Computed values

crystal  space group  system  observed  method  computed smallest direct gap [eV]
YScSi2O7  C2  +1% biaxial strain in the (001) plane  -  hybrid DFT (HSE06)  6.571
Al<sub>3</sub>Y<sub>2</sub>B<sub>3</sub>N<sub>8</sub>  Pm, #6  -  -  r²SCANh  2.512
Sr<sub>3</sub>SeTe<sub>2</sub>  P-6m2, #187  constrained to the Ca<sub>3</sub>SeTe<sub>2</sub> lattice  -  hybrid DFT (HSE06)  3.085
Pb7S4Se3  R-3m  -  -  DFT (PBE)  0.456
GaAl<sub>2</sub>P<sub>2</sub>As  P3m1, #156  (10-10)-plane biaxial strain: +3%, cell clamped out of plane  -  TASK  2.171
Pb<sub>2</sub>TiSnO<sub>6</sub> (lead titanium tin oxide)  P4mm, #99  -  -  DFT (LDA)  2.339
MgSiN<sub>2</sub>  R3m, #160  -  MgSiN2 (Pna21): smallest direct gap = 6.35 eV (film, optical transmittance)  DFT (PBE)  1.497
CuScF<sub>4</sub> (copper scandium fluoride)  R-3m, #166  -  -  DFT (PBE)  0.869
Ca-Mg-Bi compound CaMg<sub>2</sub>Bi<sub>2</sub>  P-3m1, #164  uniaxial [0001] strain of +1.5%  -  DFT (LDA)  0.693
stishovite (SiO<sub>2</sub>)  P4<sub>2</sub>/mnm, #136  under +3.6% shear between [001] and [100]  unstrained SiO2 (P42/mnm): optical gap = 8.75 eV (single crystal, 290 K, optical absorption threshold)  GW (G₀W₀@PBE)  7.515
AlGaNP  Cm, #8  (010) plane strained biaxially by -2%  -  HSE06@PBE  1.141
ordered Si<sub>0.5</sub>Ge<sub>0.5</sub>  Ama2, #40  uniaxial [010] strain of +2%  -  DFT (r2SCAN)  0.663
Mg<sub>2</sub>CdZn<sub>3</sub>O<sub>6</sub> (magnesium cadmium zinc oxide)  P3m1, #156  (11-20) plane strained biaxially by +2%  -  HSE06@PBE  2.571
YLuCl<sub>6</sub> (yttrium lutetium chloride)  -  two-dimensional crystal, biaxial strain ε<sub>∥</sub> = +3%  -  HSE06@PBE  6.967
Li2ClI  R-3m  -3.6% biaxial strain in the (10-10) plane, other dimensions held  -  GW (G₀W₀@PBE)  5.084
MgS (magnesium sulfide)  P6<sub>3</sub>mc, #186  -  -  rSCAN  4.125
Bi<sub>3</sub>AsSe<sub>6</sub>  -  two-dimensional crystal, uniaxially strained by +2.4% along a shortest lattice vector  -  DFT (PBE)  1.052
ZnSe (zinc selenide)  R3m, #160  constrained to the ZnS lattice  unstrained ZnSe (cubic, F-43m): band gap = 2.6 eV  DFT (PBEsol)  1.899
Ga<sub>3</sub>P<sub>2</sub>As  P3m1, #156  at 6 GPa  -  DFT (PBEsol)  1.463
BeSeO4  I-4  -  -  r²SCANh  6.509
HfSi<sub>2</sub>O<sub>6</sub>  C222, #21  at 3 GPa  -  hybrid DFT (HSE06)  6.981
1T-HfSe<sub>2</sub>  P-3m1, #164  -  smallest direct gap = 2.02 eV (1T, reflectivity)  GW (G₀W₀@LDA)  2.010
CuYS2  Pnma  -  -  hybrid DFT (HSE06)  2.196
AlGa<sub>2</sub>B<sub>3</sub>N<sub>6</sub>  R3, #146  at 1.5 GPa  -  HSE06@PBE  3.202